GW (G₀W₀@r2SCAN) gives RbLiS (space group P4/nmm) a calculated least direct gap of 4.89 eV, a quasiparticle weight at valence top of 0.78, a quasiparticle weight at conduction bottom of 0.84, a calculated band gap with spin-orbit coupling of 4.80 eV and a calculated least direct gap with spin-orbit coupling of 4.86 eV.
r2SCAN+U gives Fe6OF11 (space group Amm2) a shear modulus of 34.5 GPa, a Young's modulus of 94.1 GPa, a Poisson ratio of 0.36, a density of 4.31 g/cm³, a hydrostatic bulk modulus of 114 GPa and a universal anisotropy index of 2.0.
r2SCAN predicts that Sr2MgRhZn6 (space group R-3m) has a mean Bader basin volume (Sr) of 21.5 Å³, a mean Bader basin volume (Mg) of 8.9 Å³, a mean Bader basin volume (Rh) of 23.9 Å³ and a mean Bader basin volume (Zn) of 23.4 Å³.
r2SCAN predicts that Cu2Au7Al2 (space group Immm) has a colour CIELAB (L*) of 85, a colour CIELAB (a*) of 1, a colour CIELAB (b*) of 15 and a colour CIELAB (C*) of 15.
r2SCAN gives SrCa2Ga6 (space group P6/mmm) a permittivity at 633 nm (ε1) of 0.48 and a permittivity at 633 nm (ε2) of 22.
r2SCAN + spin-orbit coupling predicts that Li4HfGeO6 (space group C2) has a r2SCAN gap with the coupling of 4.76 eV.
r2SCAN gives Sc3ZrZn4 (space group P4/mmm) a site moments (Zr) of 0.15 μB.
r2SCAN gives Sr8CuAg2 (space group Cm) a net moment of 0.06 μB per atom.
r2SCAN predicts that GaZrS (space group P4/nmm) has a mean Bader basin volume (Ga) of 18.7 Å³, a mean Bader basin volume (Zr) of 13.8 Å³ and a mean Bader basin volume (S) of 21.3 Å³.
r2SCAN+U predicts that UGeO4 (space group I41/amd) has an electron mass (in the ab plane) of 5.5 m_e and an electron mass (along c) of 18 m_e.
r2SCAN gives CaAg2Sn2 (space group C2/m) a mean Bader charge (Ca) of 1.44 e, a mean Bader charge (Ag) of -0.34 e and a mean Bader charge (Sn) of -0.38 e.
r2SCAN+U+rVV10 predicts that VHCl4 (space group C2/c) has a quadrupole coupling size (H) of 0.037 MHz and a highest NQR line (H) of 0.028 MHz.
r2SCAN gives NaVF6 (space group C2/m) a calculated least direct gap of 3.63 eV.
r2SCAN gives Nb2Co12As7 (space group P-6) an energy of formation of -0.17 eV per atom.
HSE06 gives C4H4Br4O4Pb3 (space group Pbcn) a calculated band gap of 4.14 eV. In experiments on it, the optical gap is 3.71 eV (at an unstated temperature, from a Tauc plot of absorption).
r2SCAN predicts that YCr2Si2 (space group I4/mmm) has a bulk modulus of 101 GPa.